Computed values

With r²SCAN+U, we obtain for Fe2TiO5 [Cmcm] a density ρ of 4.34 g/cm³ and an energy relative to the most stable decomposition products of 28 meV atom⁻¹. Experimentally, it has a density of 4.36 g/cm³ (pseudobrookite, from X-ray cell). With DFT-PBE, we obtain for Ba6NiSnGe [Immm] a heat of formation of -0.3 eV/atom. Calculations on B2 nitinol [No. 221] with DFT-PBE yield an average volume per atom of 14 Å³ per atom. In the lab, TiNi (P21/m) shows a volume of 13.73 Å³/atom (diffraction). With DFT-PBE, we obtain for tetragonal Rb$_{2}$AgMnCl$_{6}$ [No. 139] a max. atomic moment of 3.60 Bohr magnetons, a net magnetization of 0.17 T, a magnitude of the spin polarisation P at the Fermi energy of 100 % and a ferromagnetic stabilization energy relative to the lowest competing magnetic order of 25 meV per magnetic atom. Calculations on tetragonal Gd$_{2}$Pd$_{2}$In [No. 127] with DFT-r2SCAN yield a total magnetic moment per atom of 0.0 μ_B/atom. With DFT-r2SCAN, we obtain for BaMg3TiN4 [Cm] a total magnetic moment per atom of 0.0 μ_B/atom. With DFT-r2SCAN, we obtain for AgCoMn2Se4 [I-4] an average volume per atom of 24 Å³ per atom. With r²SCAN+rVV10, we obtain for trigonal TeI$_{2}$ (tellurium diiodide) [No. 164] a calculated energy band gap of 1.2 eV. With r²SCAN+U, we obtain for tetragonal InF (indium monofluoride) [No. 129] a heat of formation of -1.8 eV/atom. Calculations on triclinic Mn$_{4}$F$_{15}$ [No. 1] with r²SCAN+U (remark: the magnetic order is undecided) yield a max. atomic moment of 3.19 Bohr magnetons, a net magnetization of 0.64 T and a ferromagnetic stabilization energy relative to the lowest competing magnetic order of 0.0 meV per magnetic atom. With DFT-r2SCAN, we obtain for hexagonal ScNiSn [No. 186] an incompressibility of 100 GPa. With G0W0 from r²SCAN, we obtain for orthorhombic KLi$_{2}$BO$_{3}$ [No. 62] a calculated smallest vertical QP gap minus fundamental QP gap (G₀W₀ without e–h interaction) of 0.00 eV.